Simulation summary

At the SevenNet-0 (machine-learned potential) level, intermetallic Ni5Cu (P-6m2) shows a C44 of 55.71 GPa, a polycrystalline Poisson's ratio ν (Hill average) of 0.339, a longitudinal sound speed in the polycrystalline material of 5.584 km/s, a polycrystalline shear wave velocity of 2.758 km/s and an elastic Debye temperature θD of 415.4 K.

According to DFT (r2SCAN), GaAlAsSb (P3m1) (in the GaAlPSb lattice) has a C44 of 30.16 GPa, a polycrystalline Poisson's ratio ν (Hill average) of 0.291, a longitudinal sound speed in the polycrystalline material of 5.065 km/s, a polycrystalline shear wave velocity of 2.752 km/s and an elastic Debye temperature θD of 313.7 K.

According to PET-OMat-S (machine-learned potential), the lead silicide Pb3Si13 (R3m) has a C44 of 30.30 GPa, a polycrystalline Poisson's ratio ν (Hill average) of 0.268, a longitudinal sound speed in the polycrystalline material of 5.061 km/s, a polycrystalline shear wave velocity of 2.848 km/s and an elastic Debye temperature θD of 328.0 K.

At the PET-OMat-S (machine-learned potential) level, the potassium ytterbium selenide KYbSe2 (P63/mmc) shows a C44 of 21.33 GPa, a polycrystalline Poisson's ratio ν (Hill average) of 0.234, a longitudinal sound speed in the polycrystalline material of 3.583 km/s, a polycrystalline shear wave velocity of 2.111 km/s and an elastic Debye temperature θD of 227.6 K.

According to DFT (r2SCAN), fcc Cu has a C44 of 90.55 GPa, a polycrystalline Poisson's ratio ν (Hill average) of 0.343, a longitudinal sound speed in the polycrystalline material of 5.096 km/s, a polycrystalline shear wave velocity of 2.492 km/s and an elastic Debye temperature θD of 369.6 K. Measurements on Cu (Fm-3m) find a C44 of 75.4 GPa (fcc), a Poisson's ratio of 0.35 (298 K), a longitudinal speed of sound of 4.56 km/s, a transverse speed of sound of 2325 m/s, or 2.325 km/s (fcc) and a Debye temperature of 310 K (fcc, 298 K).

According to PET-OMat-S (machine-learned potential), Hf5AlRh4 (P4/mmm) has a C44 of 46.09 GPa and a polycrystalline Poisson's ratio ν (Hill average) of 0.389.

According to PET-MAD-S 1.6 (machine-learned potential), the aluminum scandium nitride AlSc4N5 (I4/m) has a C44 of 179.5 GPa, a polycrystalline Poisson's ratio ν (Hill average) of 0.185, a longitudinal sound speed in the polycrystalline material of 10.01 km/s, a polycrystalline shear wave velocity of 6.223 km/s and an elastic Debye temperature θD of 926.0 K.

At the MACE-MPA-0 (machine-learned potential) level, intermetallic Fe5Pt2PdNi2 (P4/mmm) shows a C44 of 109.1 GPa, a polycrystalline Poisson's ratio ν (Hill average) of 0.310, a longitudinal sound speed in the polycrystalline material of 5.208 km/s, a polycrystalline shear wave velocity of 2.731 km/s and an elastic Debye temperature θD of 385.3 K.